First-principles data

According to GGA-PBEsol, cubic CrO48Pb16Ti15 (space group Fm-3m) has a net magnetic moment of 0.0 μB per atom.

At the RPBE level, a (110)-oriented orthorhombic Co4In9Sc11 surface (space group Cmmm) shows an adsorption energy of H by RPBE of -0.93 eV.

According to GGA-PBEsol, mu-Co7Mo6 has a formation energy of -0.1 eV per atom.

At the HSE level, Zn4Se3S (space group P-43m) shows a computed least direct gap of 2.51 eV, a computed band gap with spin-orbit coupling of 2.39 eV, a density of 4.93 g/cm³ and an energy above competing phases of 8 meV/atom.

According to r²SCAN, CuPdO2 (space group P42/mmc) has a shear modulus of 41 GPa and a Young's modulus of 113 GPa.

At the r²SCAN+U level, triclinic Fe4O9Ti2 (space group P1) shows a shear modulus of 72 GPa and a Young's modulus of 191 GPa.

According to HSE, tetragonal K4O10U3 (space group I4/mmm) has a computed band gap of 1.9 eV.

At the r²SCAN+rVV10 level, a (011)-oriented monoclinic C6F6N4O2 surface (space group P2_1/c) shows a surface energy of 0.1 J/m².

According to r²SCAN, Hf2NSn MAX phase (space group P6_3/mmc) has a density of 12.24 g/cm³, an energy above competing phases of 65 meV/atom, a cohesive energy of 6.28 eV/atom and a states at Fermi level of 0.37 per eV per atom.

According to r²SCAN, Cu4CdP10 (space group R3m) has a formation energy of -0.1 eV per atom.

According to an optimally tuned hybrid (PBE-based, with a spin-orbit correction), orthorhombic silicon diselenide has a computed excess of the least direct gap over the band gap, by the optimally tuned hybrid of 0.25 eV.

At the r²SCAN+U+rVV10 level, monoclinic Hf4O8V (space group C2/m) shows a density of 9.04 g/cm³, an energy above competing phases of 483 meV/atom and a states at Fermi level of 0.22 per eV per atom.

According to HSE, triclinic C7GeS8Y16 (space group P-1) has a formation energy of -1.4 eV per atom.

At the r²SCAN+U level, hexagonal CaNiO3 (space group P6_3/mmc) shows a computed least direct gap of 1.92 eV.

According to r²SCAN, a (1-32)-oriented triclinic As8Ge15P24SiZn16 surface (space group P1) has a surface energy of 0.8 J/m².

According to r²SCAN+rVV10, Cd5Te4Se (space group P3m1) has a shear modulus of 13 GPa and a Young's modulus of 36 GPa.

According to r²SCAN+rVV10, Al2TeS2 (space group I41md) has a binding energy of a hydrogen-like donor of 125.6 meV, an orbital radius of a hydrogen-like donor of 7.8 Å and a static permittivity that screens a point charge of 7.5.

Experimentally, CaMnO3 (Pnma) has a bulk modulus of 195 GPa (orthorhombic perovskite, 300 K, synchrotron powder XRD in diamond anvil cell). According to r²SCAN+U, orthorhombic perovskite calcium manganite has a bulk modulus of 194 GPa.

According to HSE, orthorhombic calcium tantalum oxynitride (space group Pmc2_1) has a net magnetic moment of 0.0 μB per atom.

According to r²SCAN, a (010)-oriented orthorhombic N4Tb3Th surface (space group Cmmm) has a surface energy of 1.1 J/m².

At the r²SCAN level, a (120)-oriented tetragonal Cd4HgTe5 surface (space group I-4) shows an ionization potential of 5.4 eV.

At the r²SCAN level, monoclinic Ba3Fe10O20Sn (space group C2/m) shows a largest atomic moment of 3.84 μB, a magnetisation of 0.00 T and a lead of parallel spins over the best other order of -389 meV per magnetic atom.

According to RPBE, a (20-1)-oriented monoclinic Er2Ga3Pd surface (space group Cm) has an adsorption energy of N by RPBE of -1.08 eV.

According to r²SCAN, a neutral vacancy on the O sublattice in palmierite-type Ba3Nb2O8 (space group R-3m) (O-rich conditions) has a formation energy of 5.8 eV.